Simulation summary

orthorhombic PbSiO₃ (lead metasilicate) [Pnma, no. 62]; DFT-PBE; ΔHf: -2.14 eV/atom; vs experimental value: PbSiO3 (P2/c): formation enthalpy = -274.97 kcal/mol (298 K, crystalline)
Bi2ZrS4 [R-3m]; DFT-HSE06; calculated electronic band gap: 0.00 eV
ThMnPdGe2 [I-4m2]; DFT-r2SCAN; mass density: 9.44 g/cm^3; cohesive energy of the solid: 4.93 eV/atom; N(EF): 0.405 per eV per atom
orthorhombic CuGaSeS [I2₁2₁2₁, no. 24]; DFT-HSE06; calculated electronic band gap: 1.76 eV; vs experimental value: CuGaSeS (I-42d): band gap = 2.08 eV (experimental value quoted from Samanta)
monoclinic CuNbI₆ [P2/m, no. 10]; r2SCAN+rVV10; ΔHf: -0.41 eV/atom
tetragonal MnCr₂N₂ [I4/mmm, no. 139]; DFT-r2SCAN; atomic volume: 10.2 A^3/atom
trigonal NaMnCrF₆ [P321, no. 150]; r2SCAN+U; modulus of rigidity (G): 27 GPa; E: 73 GPa
orthorhombic ErRuSn [Pnma, no. 62]; DFT-PBE; modulus of rigidity (G): 31.7 GPa; E: 87 GPa